Calculated properties

[r2SCAN+rVV10] monoclinic Be2HCl3 [C2]: theoretical density = 1.89 g/cm3, E_coh = 3.60 eV per atom
[DFT (PBE)] orthorhombic Pt5B4 [Cmcm]: ΔEf = -0.1 eV per atom
[r2SCAN+rVV10] PbCuI3 [R-3]: average volume per atom = 37 Å3/atom
[DFT (r2SCAN)] tetragonal CdAgCs2Cl6 [I4/mmm]: magnetization M = 0.0 μB per atom
[HSEsol] LiCuO2 [P21/c]: ΔEf = -1.1 eV per atom
[hybrid DFT (HSE06)] tetragonal Be2BPN4 [I-4]: theoretical band gap = 5.1 eV
[DFT (r2SCAN)] tetragonal Rh6Pa2B [P4/mmm]: average volume per atom = 15 Å3/atom
[DFT (r2SCAN)] Be4C [I4/mmm], no spin: average volume per atom = 7 Å3/atom
[r2SCAN+U] trigonal CrTl2LiCl6 [P-3m1]: theoretical density = 4.52 g/cm3, energy relative to competing phases = -9 meV/atom
[DD-r2SCANH with spin-orbit coupling] NaGaSe2S2 [P1]: theoretical band gap = 2.5 eV
[DFT (r2SCAN)] trigonal Lu2O2Te [P-3m1]: magnetization M = 0.0 μB per atom
[r2SCAN+rVV10] triclinic Mo2KO4 [P-1]: theoretical density = 5.26 g/cm3, energy relative to competing phases = 10 meV/atom, E_coh = 5.59 eV per atom
[r2SCAN+rVV10] tetragonal In2NaCl3 [I4/mmm]: average volume per atom = 28 Å3/atom
[DFT (r2SCAN)] tetragonal ReNbO4 [I41md]: theoretical band gap = 0.1 eV
[DFT (r2SCAN)] monoclinic InZr6Sc3 [P21/m]: theoretical band gap = 0.0 eV
[DFT (r2SCAN)] cubic AuRa2Sb [Fm-3m]: theoretical density = 8.39 g/cm3, energy relative to competing phases = 6 meV/atom, E_coh = 3.23 eV per atom
[DFT (r2SCAN)] LiInSiTe4 [I-4]: magnetization M = 0.0 μB per atom
[DFT (PBEsol)] hexagonal FeVSb [P63/mmc]: ΔEf = 0.0 eV per atom
[DFT (r2SCAN)] trigonal Fe2TiP2 [P-3m1]: largest atomic magnetic moment = 1.80 Bohr magnetons, saturation magnetisation μ_0M_s = 0.00 T, absolute value of the spin polarization at EF = 0.0 %, energetic preference for ferromagnetism over the lowest-lying alternative ordering = -32 meV per magnetic atom
[r2SCAN+rVV10] cubic perovskite HgCsCl3: ΔEf = -1.5 eV per atom
[DFT (r2SCAN)] Pd2Sb [P21/m], no spin: ΔEf = -0.4 eV per atom
[r2SCAN0] orthorhombic SiO2 [Fdd2]: theoretical band gap = 8.9 eV [observed: SiO2 (phase not stated): band gap 9.0 eV (indirect)]
[r2SCAN+rVV10] orthorhombic ScGdS3 [Pnma]: theoretical direct gap Eg^dir = 2.08 eV [observed: band gap 2.1 eV (optical band gap)]
[DFT (r2SCAN)] BaMn2P2 [I4/mmm]: theoretical density = 4.82 g/cm3, E_coh = 4.10 eV per atom
[r2SCAN+rVV10] trigonal Ca2TeI2 [P-3m1]: magnetization M = 0.0 μB per atom
[r2SCAN+rVV10] rhombohedral ThP2O7 [R-3]: ΔEf = -3.0 eV per atom
[DFT (r2SCAN)] hexagonal ZrHgS2 [P63/mmc], spin polarisation off: elastic shear modulus = 15 GPa, elastic modulus (E) = 37 GPa
[hybrid DFT (HSE06)] rhombohedral SnSe2 [R-3m]: theoretical direct gap Eg^dir = 1.24 eV [observed: SnSe2 (P-3m1): smallest direct gap 1.62 eV (optical measurement)]
[constrained RPA (on r2SCAN's bands without spin)] triclinic SnAgF6 [P-1]: interionic electron-transfer cost normalised to the hopping-induced spread of the orbitals = 12.19, U/W (cRPA, frontier d bands) = 11.29, on-site Coulomb repulsion U in the frontier d bands from constrained RPA = 3.7 eV
[r2SCAN+U] titanite-type MnSi2O5: theoretical density = 4.08 g/cm3, energy relative to competing phases = 70 meV/atom
[DFT (PBE)] orthorhombic BeCu2SiS4 [Pmn21]: ΔEf = -0.6 eV per atom
[DFT (PBE)] paradamite (Zn2AsO5H): magnetization M = 0.0 μB per atom